Simulation summary

TaNbCo6Al4 [I4/mmm], -1.5% biaxial strain in the (001) plane by HSEsol -> theoretical band gap 0.0 eV
Nb3Ru4Cu [#139], -2.4% biaxial strain in the (001) plane by HSE06 -> mean density of states in a window of roughly ±0.2 eV centred on E_F 0.193 states/eV per atom
B4N2PAs [#160], +2.4% uniaxial strain along [11-20] by PBEsol -> atomic volume 9 Å3/atom
CaRh4P3 [#123] by SOGGA -> atomic volume 15 Å3/atom
K3H2F [#71], at 4.5 GPa by r2SCAN -> lowest optical-branch frequency at the BZ center (negative for an imaginary mode) 111.2 1/cm, orientationally averaged electronic relative permittivity ε_r,∞ 2.445, mean long-wavelength refractive index 1.564
TiMo3CN [#44] by PBEsol -> lowest optical-branch frequency at the BZ center (negative for an imaginary mode) 155.8 1/cm, total EPC strength λ 0.491, electron mean free path λ (300 K) 4.185 nm
Al2SSeTe [#8], on the lattice of Ga2SSeTe by mBJ -> theoretical direct gap E_g,dir 2.071 eV
CdZnTe2 [#25], -1% biaxial strain in the (001) plane by HSE06 -> theoretical direct gap E_g,dir 1.736 eV, E_strained − E_unstrained 1.063 meV/atom, mean in-plane normal stress in the tension-positive convention -0.537 GPa
Ce2N2S [P-3m1] by r2SCAN -> average electron effective mass 3.75 m_0
Zn2NiSi [#194] by PBEsol -> compression modulus 139 GPa
AgMn2TlTe4 [#121] by HSE06 (remark: without LO-TO splitting) -> highest Γ-point phonon frequency 184 1/cm
Sr3Si5 [#189] by PBEsol -> atomic volume 25 Å3/atom
wolframite-type nickel(II) molybdate, +1% biaxial strain in the (010) plane by r2SCAN+rVV10 (remark: not the ground state) -> largest on-site spin moment 1.675 μ_B; vs measured: unstrained NiMoO4 (C2/m): ordered moment 1.45 μB (for Ni, 1.5 K, neutron powder diffraction)
MnPSe4 [P-1] by r2SCAN+rVV10 -> atomic volume 21 Å3/atom
YIn2AlN4 [#25] by HISS -> theoretical band gap 2.6 eV
In2Al [#12] by HSE06 -> theoretical band gap 0.0 eV